Computed values

As measured, NiTa2S5 (Cmcm) has a band gap of 0.3 eV (single crystal, 15 K, electronic Raman scattering). Within HSEsol, NiTa2S5 in Cmcm is found to have a calculated direct gap E_g^dir of 0.43 eV.